DFT results

r²SCAN predicts that BaFe₂OS₂ (Pmmn) has a computed minimum direct energy gap of 1.13 eV. r2SCAN+rVV10 gives γ-CrO(OH) (Cmc2₁) a computed minimum direct energy gap of 2.51 eV. HSE06 predicts that GaI3 (R-3) has a computed minimum direct energy gap of 2.16 eV. r2SCAN+rVV10 gives Cs₄Cr₆S₇ (Amm2) a computed minimum direct energy gap of 0.31 eV. HSE06 predicts that Cs₂GeBrF₅ (I4mm) has a computed minimum direct energy gap of 5.50 eV. HSE06 predicts that KCuO₂ (Cmcm) has a computed minimum direct energy gap of 3.35 eV. r²SCAN gives RbRuBrF₅ (P2₁/m) a computed minimum direct energy gap of 1.54 eV. r²SCAN predicts that LiCrTi₂O₆ (R3) has a computed minimum direct energy gap of 2.29 eV. HSE06 gives LaBi₂I₅ (P2₁/m) a computed minimum direct energy gap of 1.72 eV. r2SCAN+U gives MgFe₂O₃ (C2) a computed minimum direct energy gap of 2.24 eV. HSE06 predicts that Li₄H(NH₂)₃ (Pmm2) has a computed minimum direct energy gap of 5.06 eV, a ρ_calc of 0.98 g/cc and a decomposition energy ΔEd (compound minus competing phases) of 41 meV/atom. HSE06 predicts that LiCu₂TaSe₄ (P4̄2m) has a computed minimum direct energy gap of 2.82 eV, a ρ_calc of 5.06 g/cc and a decomposition energy ΔEd (compound minus competing phases) of -7 meV/atom. HSEsol gives CsNaS (P4/nmm) a computed minimum direct energy gap of 3.66 eV, a ρ_calc of 3.56 g/cc and a decomposition energy ΔEd (compound minus competing phases) of -37 meV/atom. r²SCAN predicts that Cu₃Fe₅O₉ (P31m) has a computed minimum direct energy gap of 0.63 eV. HSE06 predicts that CsMnFeS₃ (C222₁) has a computed minimum direct energy gap of 2.11 eV and a ρ_calc of 3.25 g/cc. r2SCANh gives ordered LiBa₀.₅Sr₀.₅P (P3̄m1) a computed minimum direct energy gap of 1.99 eV, a ρ_calc of 3.50 g/cc and a decomposition energy ΔEd (compound minus competing phases) of 1 meV/atom. r2SCANh predicts that CaCuAlN2 (P2/m) has a computed minimum direct energy gap of 1.83 eV, a ρ_calc of 4.52 g/cc and a decomposition energy ΔEd (compound minus competing phases) of 242 meV/atom. HSE06 predicts that LiCuHgBr₄ (I4̄) has a computed minimum direct energy gap of 2.20 eV. r²SCAN gives NaLi₂AsS₄ (Pmn2₁) a computed minimum direct energy gap of 2.66 eV. HSE06 predicts that BiIrSe₃ (Pnma) has a computed minimum direct energy gap of 1.60 eV. r2SCAN+U gives Li2FeO3 (C2/m) a computed minimum direct energy gap of 0.65 eV. Experiment gives LaNbO4 (monoclinic fergusonite, C2/c) a band gap of 4.35 eV (powder, UV-vis diffuse reflectance). Experiment gives LaNbO4 (monoclinic, C2/c) a density of 5.906 g/cm³ (powder, X-ray density, XRD unit cell). HSE06 gives LaNbO4 (I41/a) a computed minimum direct energy gap of 5.91 eV, a ρ_calc of 5.81 g/cc and a decomposition energy ΔEd (compound minus competing phases) of -84 meV/atom. In the lab, Sb2Se3 (Pnma) shows a smallest direct gap of 1.22 eV. HSE06 predicts that orthorhombic Sb₂Se₃ has a computed minimum direct energy gap of 1.43 eV. r2SCAN+U gives Cr3(BO3)2 (P2/m) a computed minimum direct energy gap of 2.58 eV.